Task: estimate the DFT-r2SCAN result for InNiMg$_3$ (C2/m).
Answer: mean atomic volume 21.1 Å³/atom

Q: What does DFT-r2SCAN give for InMg$_6$Ba$_2$ (C2/m)?
A: The mean atomic volume is 30.4 Å³/atom.

Measurements on BaMnF5 (P212121) find a volume of 14.30 Å³/atom (diffraction).
Q: What does r2SCAN+U give for BaMnF5 (C2/c)?
A: The mean atomic volume is 14.4 Å³/atom.

Q: What does r2SCAN+U give for CrP2O7 (P21/c)?
A: The mean atomic volume is 12.5 Å³/atom.

Q: What does DFT-r2SCAN give for Ti5P3 (Pnma)?
A: The mean atomic volume is 14.7 Å³/atom.

Task: estimate the DFT-r2SCAN result for HgPdK$_2$H$_6$ (Fm$\bar{3}$m).
Answer: mean atomic volume 14.5 Å³/atom

Task: estimate the r2SCAN+U result for CsLuMnO3 (Cmcm).
Answer: mean atomic volume 18.7 Å³/atom

Task: estimate the DFT-r2SCAN result for AuNb$_3$Ti$_3$ (P$\bar{1}$).
Answer: mean atomic volume 17.3 Å³/atom

Q: What does DFT-r2SCAN give for RhAg$_2$CaF$_8$ (P2/m)?
A: The mean atomic volume is 14.0 Å³/atom.

Task: estimate the DFT-r2SCAN result for Cu$_2$Pd$_7$Ba$_3$ (R$\bar{3}$m).
Answer: mean atomic volume 19.8 Å³/atom

Q: What does DFT-r2SCAN give for Ni$_3$MnZrSc (R3m)?
A: The mean atomic volume is 14.2 Å³/atom.

Q: What does r2SCAN+rVV10 give for C30H14F10 (P-1)?
A: The mean atomic volume is 10.0 Å³/atom.

Q: What does DFT-r2SCAN give for InMn$_2$Sc$_6$ (Immm)?
A: The mean atomic volume is 21.9 Å³/atom.

Task: estimate the DFT-r2SCAN result for PbScRb (P4/nmm).
Answer: mean atomic volume 37.8 Å³/atom

Task: estimate the r2SCAN+rVV10 result for LuLaCs$_2$S$_4$ (P$\bar{3}$m1).
Answer: mean atomic volume 29.7 Å³/atom

Task: estimate the DFT-r2SCAN result for AgPtPdSc (Pmmm).
Answer: mean atomic volume 16.3 Å³/atom

Task: estimate the DFT-r2SCAN result for CuRuCaGe$_2$ (I$\bar{4}$m2).
Answer: mean atomic volume 17.6 Å³/atom

Q: What does DFT-r2SCAN give for Ba5Sr3Ni2 (Ibam)?
A: The mean atomic volume is 49.5 Å³/atom.

When Ba2Y2CuPtO8 (Pnma) is measured, the volume is 13.83 Å³/atom (diffraction).
Task: estimate the r2SCAN+U result for Ba2Y2CuPtO8 (Pnma).
Answer: mean atomic volume 13.9 Å³/atom

Task: estimate the DFT-r2SCAN result for CuCaSrBa$_2$ (P4/mmm).
Answer: mean atomic volume 48.3 Å³/atom

Q: What does r2SCAN+U give for Cu$_3$B$_6$O$_{12}$·H$_2$O (Fdd2)?
A: The mean atomic volume is 7.9 Å³/atom.

Task: estimate the DFT-r2SCAN result for RuMn$_5$V$_4$ (P4/mmm).
Answer: mean atomic volume 13.4 Å³/atom

Q: What does r2SCAN+rVV10 give for Tl3Ho2ScS6 (C2/m)?
A: The mean atomic volume is 24.5 Å³/atom.

Q: What does DFT-r2SCAN give for Al$_2$Co (P$\bar{6}$2m)?
A: The mean atomic volume is 12.8 Å³/atom.